Within non-SCC DFTB (tight binding), SiO2 (Ia-3d) (-1.5% biaxial strain in the (111) plane) is found to have a cell volume per atom of 16.2 Å³/atom. Measurements on unstrained SiO2 (P3121) find a volume of 12.56 Å³/atom (diffraction). Al2As3In2P (No. 35) (-1.5% (001) biaxial strain) was studied in DFT (r2SCAN), where its energy relative to the unstrained structure equals 3.696 meV per atom and its average in-plane stress (σxx + σyy)/2 (tensile > 0) equals -1.612 GPa. Within PET-OMAD-S (machine-learned potential), Ag3Cu2Pd2 (No. 8) (+2% (010) biaxial strain) is found to have a cell volume per atom of 14.6 Å³/atom. Within r2SCAN+rVV10, Br6CdGe2 (No. 12) is found to have an E_form of -0.91 eV per atom. Within rMS-RPBEl, Ag2InSn (No. 11) is found to have a N(E) within ~0.4 eV of EF of 0.348 states/eV per atom. GeN4SiZn2 (No. 121) was studied in PET-OMat-S (machine-learned potential), where its C44 equals 131.6 GPa, its Poisson's ratio (Voigt–Reuss–Hill average) equals 0.255, its longitudinal sound velocity vl (polycrystalline) equals 7.681 km s⁻¹, its isotropic aggregate VS equals 4.407 km s⁻¹ and its Debye temperature derived from elastic moduli equals 654.3 K. CsSr2BiO5 (Immm) was studied in hybrid DFT (HSE06), where its cell volume per atom equals 17.6 Å³/atom. Within r2SCAN+rVV10, Rh3W (No. 221) is found to have a cell volume per atom of 14.0 Å³/atom. When Rh3W (P63/mmc) is measured, the volume is 14.00 Å³/atom (diffraction). Within B1WC, Be2Zn2STe3 (Pmm2) (at 1 GPa) is found to have a calculated Eg^dir of 2.363 eV and an optical transition energy (median) of 5.988 eV. N4Nb3O6Zr3 (No. 38) was studied in SevenNet-0 (machine-learned potential), where its E_form equals -2.14 eV per atom. Al5N2As3 (R3m) (on the lattice of Ga5N2As3) was studied in hybrid DFT (HSE06), where its calculated bandgap equals 0.00 eV. Within revTPSS, SeTeZn2 (No. 8) (remark: doubtful: it includes the strain energy of another functional's geometry) is found to have an E_form of -0.47 eV per atom.